Bi2NaO2Cl3 [I4/mmm] / DFT-r2SCAN / volume 20.5 Å³ per atom
CuGaCl4 [P-42c] / r²SCAN+D4 / volume 24.0 Å³ per atom [lab value: volume = 24.90 Å³/atom (288 K, diffraction)]
RhSi3As3 [Cm] / DFT-HSE06 / calculated band gap 1.17 eV
NiSeS [P213] / DFT-r2SCAN / largest atomic moment 1.27 μB / magnetisation 0.00 T / lead of parallel spins over the best other order -109 meV per magnetic atom
NdLuO2Br2 [P4mm] / r²SCAN+rVV10 / energy of formation -3.17 eV per atom
Ge2ClF3 [P-3m1] / r²SCAN+rVV10 / density 3.78 g/cm³ / cohesive energy 3.86 eV/atom
LiBeSi [P-6m2] / DFT-r2SCAN / calculated band gap 0.00 eV
AlC2O3 [C2/m] / DFT-r2SCAN / electronic permittivity 3.04